DFT results

At the PET-OMat-S (machine-learned potential) level, Ti₂NbSi₂ in P4/mbm (+3% uniaxial deformation along [110]) shows a lowest Γ-point phonon frequency excluding acoustic modes (imaginary reported as negative) of 130.7 cm⁻¹.
At the DFT-HSE06 level, CaTiF₆ (calcium hexafluorotitanate) in Fm3̄m (+2% uniaxial deformation along [110]) shows a calculated minimum direct band gap of 7.044 eV.
According to MS0, HfAgZn in P6̄m2 has a V/N of 17 Å³/atom.
According to DFT-r2SCAN, Pd₅AuCu₂ in I4/mmm has a heat of formation of -0.1 eV atom⁻¹.
At the DFT-r2SCAN level, TiNbAu in P4/nmm (remark: without LO-TO splitting) shows a highest phonon wavenumber at q = 0 (without LO–TO splitting) of 247 cm⁻¹.
According to DFT-r2SCAN, Nb₃WMo₄ in P4/mmm has a V/N of 16 Å³/atom.
At the DFT-PBEsol level, half-Heusler YNiSb shows a lattice thermal conductivity at 300 K, averaged over x, y and z of 9.446 W m-1 K-1 and a lattice thermal conductivity (κxx + κyy + κzz)/3 at 300 K with one isotope per element of 9.699 W m-1 K-1. Experiment gives it a thermal conductivity of 2.3 W/(m K) (300 K, lattice part).
According to GAM, ZrMnCoGe in F4̄3m (remark: without LO-TO splitting) has a highest phonon wavenumber at q = 0 (without LO–TO splitting) of 270 cm⁻¹.
According to DFT-HSE06, NaIrSe₂ in R3̄m has a calculated Eg of 1.8 eV.
According to HSE12s, LiScAuAl in F4̄3m has a K0 of 98 GPa.
According to DFT-PBEsol, BaZnAuGa₂ in Imm2 has a lowest Γ-point phonon frequency excluding acoustic modes (imaginary reported as negative) of 58.92 cm⁻¹, an electron-phonon coupling strength λ of 0.592 and a mean free path le of conduction electrons at 300 K of 5.831 nm.
According to DFT-PBEsol, SrLa₂Ga₃ in P4/mmm has an elastic stiffness constant C33 of 67.21 GPa, an elastic stiffness constant C44 of 35.19 GPa, an isotropic Poisson ratio (VRH) of 0.269, a vL (polycrystal) of 3.696 km s⁻¹, a transverse sound velocity vt of the polycrystalline aggregate of 2.077 km s⁻¹ and a Debye temperature from elastic constants of 231.1 K.
At the DFT-HSE06 level, Sc₂AlGaN₄ in C2/m (under biaxial strain of +2.4% in the (001) plane) shows a calculated Eg of 2.3 eV.
At the PET-OMat-S (machine-learned potential) level, Mg₄Zn₃O₇ in I4/mmm ((001) plane strained biaxially by -4.5%, remaining dimensions unchanged) shows an E(ε) − E(0) of 53.66 meV per atom and a mean in-plane normal stress in the tension-positive convention of -21.96 GPa.
At the DFT-HSE06 level, RbKHgP in P6₃mc shows a density of states within about 0.2 eV of the Fermi energy of 0.531 states/eV per atom.
At the N12 level, ScCuSSe in C2/m shows a heat of formation of -1.1 eV atom⁻¹.
At the GFN1-xTB (tight binding) level, Pb₇ZnTe₈ in Pmmm (remark: without LO-TO splitting) shows a highest phonon wavenumber at q = 0 (without LO–TO splitting) of 163 cm⁻¹.
According to DFT-PBEsol, HfNb₂MoC₄ in P2/m has a Debye temperature from elastic constants of 697.2 K.
According to PET-MAD-S 1.6 (machine-learned potential), CsLi₂P in R3̄m has a V/N of 25 Å³/atom.
According to PET-OMat-S (machine-learned potential), Li₂Sr₂PBi in P6̄m2 (remark: without LO-TO splitting) has a highest phonon wavenumber at q = 0 (without LO–TO splitting) of 410 cm⁻¹.
According to PBEsol+D3(BJ), ordered In₀.₈Al₀.₂Sb in I4̄m2 has a lowest Γ-point phonon frequency excluding acoustic modes (imaginary reported as negative) of 33.49 cm⁻¹.
At the LAK level, GeC₇ in P4̄3m (remark: doubtful: it includes the strain energy of another functional's geometry) shows a heat of formation of 0.8 eV atom⁻¹.
At the DFT-r2SCAN level, TiNbSnC in P63mc (on the lattice of TiNbGaC) shows a basal-plane ρe-ph at 300 K of 13.18 μΩ·cm, an e-ph resistivity at 300 K (I ∥ c) of 41.56 μΩ·cm, an electron-phonon coupling strength λ of 0.399 and a mean free path le of conduction electrons at 300 K of 8.715 nm.
According to DFT (LDA), Al₈In in I4/mmm (remark: doubtful) has a density of states within about 0.2 eV of the Fermi energy of 0.385 states/eV per atom.